Calculated properties

- SrBi2O6 (P-31m), uniaxial strain ε = -3% along [0001]: DFT-PBEsol theoretical band gap Eg 1.14 eV; vs measured: unstrained SrBi2O6 (PbSb2O6 type, P-31m): band gap 1.93 eV
- MgZn2O3 (Imm2): DFT-PBE mean atomic volume 12.3 Å^3/atom
- GeHfCSn (P3m1): DFT-PBEsol (remark: doubtful) density of states N(E) averaged over approximately EF ± 0.4 eV 0.375 states/eV per atom
- wurtzite GaAs (P63mc), +2.4% biaxial strain in the (0001) plane, other dimensions held: DFT-r2SCAN min. optical phonon freq. at Γ (imag. as negative) 61.97 1/cm
- Pt2Ge (P63/mmc): DFT-PBEsol density of states N(E) averaged over approximately EF ± 0.2 eV 0.530 states/eV per atom
- ScLuO3 (P3m1): DFT-PBE hole effective mass (harmonic mean over directions) 0.820 mₑ
- ScSnSbSe4, atomically thin sheet: DFT (LDA) (remark: doubtful) EA 4.07 eV
- Si9Ge3N16 (P1), -1.5% biaxial strain in the (100) plane, other dimensions held: DFT-PBE (remark: without LO-TO splitting) highest phonon wavenumber at q = 0 (without LO–TO splitting) 1026 1/cm
- HfZr2TaN4 (P3m1): DFT (LDA) (remark: doubtful: it includes the strain energy of another functional's geometry) E_form -1.99 eV/atom
- Heusler LiIrGa2: PET-MAD-S 1.6 (machine-learned potential) mean atomic volume 13.8 Å^3/atom; vs measured: volume 13.53 Å³/atom (diffraction)
- Fe4Pd (I4/mmm): PET-OMat-S (machine-learned potential) VRH shear modulus G 47.34 GPa, Hill-averaged Young's modulus 129.9 GPa, stiffness matrix element C11 212.5 GPa, stiffness matrix element C12 129.5 GPa, stiffness matrix element C13 162.2 GPa, stiffness matrix element C33 192.1 GPa
- ordered Ga0.25Al0.75As (Pm): DFT-PBEsol mass per unit volume 4.087 g cm⁻³, mean NN distance 2.457 angstrom
- YScGaN3 (P3m1), (0001) plane strained biaxially by -1.5%: DFT-PBE a 3.219 angstrom, c-axis length 7.834 angstrom, mass per unit volume 5.802 g cm⁻³, mean NN distance 2.246 angstrom, smallest first-neighbour distance of scandium 2.235 angstrom, maximum first-shell Sc–neighbour separation r_max 2.283 angstrom
- ordered In0.375Ga0.625N (Pm): DFT-PBEsol theoretical band gap Eg 0.76 eV
- Pd3Pt3GeSi2 (P-6), lattice parameters set to Pd3Ni3GeSi2 values: WC density of states N(E) averaged over approximately EF ± 0.2 eV 0.160 states/eV per atom
- Ta6CN2 (P312), uniaxial strain ε = -1.2% along [0001]: DFT-PBE density of states N(E) averaged over approximately EF ± 0.2 eV 0.284 states/eV per atom
- HfZr2O6 (Immm): DFT (LDA) theoretical smallest direct gap 3.593 eV
- Sr6N2BiP (Fm-3m): PET-OMAD-S (machine-learned potential) polycrystalline longitudinal sound velocity 4.500 km s⁻¹, polycrystalline shear wave velocity 2.946 km s⁻¹, Debye temperature from elastic wave velocities 323.0 K
- BaTmMn2O6 (Pmn21): PBE+U a 7.744 angstrom, cell length b 5.648 angstrom, c-axis length 5.520 angstrom
- BaPbOS (R3m): DFT-PBE (remark: doubtful: the cell is unstable against strain in DFT) K0 48 GPa
- ScSb3Se4Te2 (R3m), uniaxial strain ∥ [0001]: +2%, transverse dimensions constant: PBE+D3(BJ) (remark: doubtful: the gap is so narrow that the bands may be inverted) hole effective mass (harmonic mean over directions) 0.158 mₑ
- Li2MnV3O8 (R3m), uniaxial strain ε = -1.5% along [0001]: DFT-PBE a 5.815 angstrom, c-axis length 14.59 angstrom, mass per unit volume 4.077 g cm⁻³, mean NN distance 1.942 angstrom, smallest first-neighbour distance of vanadium 1.894 angstrom, maximum first-shell V–neighbour separation r_max 2.067 angstrom
- LaLuTaNbO8 (P2), (010) plane strained biaxially by +2%: MACE-MPA-0 (machine-learned potential) total energy per atom referenced to zero strain 8.763 meV atom⁻¹, mean biaxial stress (tension positive) 5.204 GPa
- ordered Cd0.5Hg0.5Te (P3m1), uniaxial strain ε = +0.5% along [11-20]: DFT-PBE mean atomic volume 37.2 Å^3/atom
- Li2BiNbO6 (R3), (0001) plane strained biaxially by -1%: DFT-PBEsol electron effective mass m* 0.75 mₑ
- ζ′-Ag2Ga, external pressure of 6 GPa: DFT (LDA) mean atomic volume 15.2 Å^3/atom
- Li6O2ClBr (P4/mmm), uniaxial strain ε = +1.2% along [001]: DFT-PBE a 3.923 angstrom, c-axis length 7.970 angstrom, mass per unit volume 2.558 g cm⁻³, mean NN distance 2.127 angstrom, smallest first-neighbour distance of lithium 1.951 angstrom, maximum first-shell Li–neighbour separation r_max 2.034 angstrom
- ordered CdS0.25Se0.75 (P4/mmm): DFT-PBEsol mean atomic volume 21.6 Å^3/atom
- ordered Si0.5Ge0.5 (Amm2), (100) plane strained biaxially by -1.2%: GFN1-xTB (tight binding) min. optical phonon freq. at Γ (imag. as negative) 54.09 1/cm
- MoSn2S6 (C2/m), (001) plane strained biaxially by -3.6%: rev-vdW-DF2 maximum first-shell Sn–neighbour separation r_max 2.659 angstrom, strain perpendicular to the (001) plane 2.265 %
- AgTe3 (Im-3m): MACE-MPA-0 (machine-learned potential) VRH shear modulus G 19.41 GPa, Hill-averaged Young's modulus 51.21 GPa, stiffness matrix element C11 101.3 GPa, stiffness matrix element C12 20.14 GPa, stiffness matrix element C44 11.25 GPa, Hill-averaged Poisson ratio 0.319
- MoCr3O8 (Pm): DFT-PBE E_form -1.87 eV/atom